Calculated properties

| Crystal | Symmetry | Case | Functional | Remark | Result | experiment |
|---|---|---|---|---|---|---|
| Ni2PdCo3 | P4/mmm | - | EAM (force field) | - | cell volume per atom 11.8 Å³/atom | - |
| La5Ir2O12 | C2/m | neutral O vacancy (site 1 of 4), 38-atom cell, from the pure elements | BLYP | doubtful: it includes the strain energy of another functional's geometry | formation enthalpy 3.12 eV | - |
| CsSr2BiO5 | Immm | - | GW (G₀W₀@r²SCAN) | - | optical transition energy (median) 9.842 eV | - |
| MnPtSe4 | C2/m | Cr substituting for Mn, 1 in 6 | vdW-DF2 | not the ground state | energy of substitution -0.09 eV | - |
| BiPt2Y2 | P4/mbm | neutral platinum-on-yttrium antisite defect, 30-atom simulation cell | rev-vdW-DF2 | - | density of states N(E) averaged over approximately EF ± 0.4 eV 0.469 states/eV per atom | - |
| Sc2SbTe (11-20) | P63/mmc | 6.1 Å thick | HSE12s | doubtful: it includes the strain energy of another functional's geometry | E_surf 0.97 J m-2 | - |
| Pd5Te (110) | C2/m | 9.2 Å thick | DFT (PBEsol) | - | E_surf 1.23 J m-2 | - |
| ZnCoRuTa | F-43m | - | BLYP | - | density of states N(E) averaged over approximately EF ± 0.4 eV 0.302 states/eV per atom | - |
| FeCr3 | R-3m | - | DFT (PBEsol) | - | incompressibility 265 GPa | - |
| Ca4S3 | R-3m | - | r2SCAN meta-GGA | - | formation enthalpy -2.09 eV per atom | - |
| Zn2Pd8P | P4/mmm | aluminum-for-zinc substitution, 1/8 substitution | PET-OMAD-S (machine-learned potential) | - | energy of substitution -1.34 eV | - |
| Ga2TeS | - | sheet | WC | doubtful | ionization energy 4.79 eV | - |
| ZnIr2Sn2 | P-3m1 | - | PET-MAD-S 1.6 (machine-learned potential) | - | incompressibility 144 GPa | - |
| PtCo2Ti | P4/mmm | - | HSE06 hybrid DFT | doubtful: a missing or small moment may come from starting with too little spin, or none | density of states N(E) averaged over approximately EF ± 0.4 eV 0.360 states/eV per atom | - |
| heazlewoodite (nickel subsulfide) | - | - | DFT (PBEsol) | - | cell volume per atom 12.9 Å³/atom | volume 13.50 Å³/atom (diffraction) |
| Al4Pt2Co (0001) | R-3m | 13.5 Å thick | DFT (PBEsol) | - | density of states N(E) averaged over approximately EF ± 0.2 eV 0.160 states/eV per atom | - |